DFT results

With r2SCAN meta-GGA, we obtain for AlCO3F (P-6, hexagonal) a volume of 12 Å³/atom.
With r2SCAN meta-GGA, we obtain for Be2RbF5 (R3, rhombohedral) a volume of 14 Å³/atom. In experiments on Be2RbF5 (P1), the volume is 14.31 Å³/atom (diffraction).
With HSE06 hybrid DFT, we obtain for Cu4AgLuS4 (P2/m, monoclinic) a volume of 17 Å³/atom.
Calculations on ZnLaSi (I4_1md, tetragonal) with GGA-PBE yield a volume of 23 Å³/atom.
With GGA-PBE, we obtain for Ir5La2B4 (Fmmm, orthorhombic) a volume of 15 Å³/atom.
Calculations on PtPdMnCr (P4mm, tetragonal) with r2SCAN meta-GGA yield a volume of 15 Å³/atom.
Calculations on CaTl2F4 (Pbam, orthorhombic) with r2SCAN meta-GGA yield a volume of 19 Å³/atom.
Calculations on O3-type sodium cobalt oxide (treated as non-magnetic) with r2SCAN meta-GGA yield a volume of 9 Å³/atom.
With r2SCAN meta-GGA, we obtain for Bi2Sr2O3S2 (C2, monoclinic) a volume of 21 Å³/atom.
With r2SCAN+rVV10, we obtain for Bi4In2CdK2 (Cmce, orthorhombic) a volume of 32 Å³/atom.
Calculations on Mn3PtN (P4/nmm) with r2SCAN+rVV10 yield a volume of 13 Å³/atom. Experimentally, Mn3PtN (Pm-3m) has a volume of 12.53 Å³/atom (diffraction).
With HSE06 hybrid DFT, we obtain for iron monosulfide (P321, trigonal) a volume of 16 Å³/atom. Measurements on FeS (P-62c) find a volume of 15.11 Å³/atom (diffraction).
Calculations on NaFeRh2O8 (P2/c) with r2SCAN+U yield a volume of 11 Å³/atom.
Calculations on Cu3Ir4Os (P-6m2, hexagonal) with r2SCAN meta-GGA yield a volume of 13 Å³/atom.
With r2SCAN meta-GGA, we obtain for CuLa2BaO5 (P4/mbm, tetragonal) a volume of 15 Å³/atom.
With r2SCAN meta-GGA, we obtain for CoPdSb4 (P2/m) a volume of 22 Å³/atom.
With r2SCAN meta-GGA, we obtain for CsSbO3 (R-3, rhombohedral) a volume of 20 Å³/atom.
With r2SCAN+rVV10, we obtain for CsBiZrS4 (Pmc21) a volume of 27 Å³/atom.
With r2SCAN meta-GGA, we obtain for In4IrBa (Cmcm, orthorhombic) a volume of 26 Å³/atom. In experiments on In4IrBa (Pmma), the volume is 25.03 Å³/atom (273 K, diffraction).
Calculations on RhNbTi2 (P4/mmm, tetragonal) with r2SCAN meta-GGA yield a volume of 16 Å³/atom.
Calculations on Be7B2Se10 (C2) with r2SCAN meta-GGA yield a volume of 17 Å³/atom.
Calculations on LaK6Sb3 (C2/m, monoclinic) with r2SCAN meta-GGA yield a volume of 42 Å³/atom.
With r2SCAN+U, we obtain for CrBeF6 (C2, monoclinic) a volume of 13 Å³/atom.
With r2SCAN meta-GGA, we obtain for AlFeReTi (F-43m, cubic) a volume of 14 Å³/atom.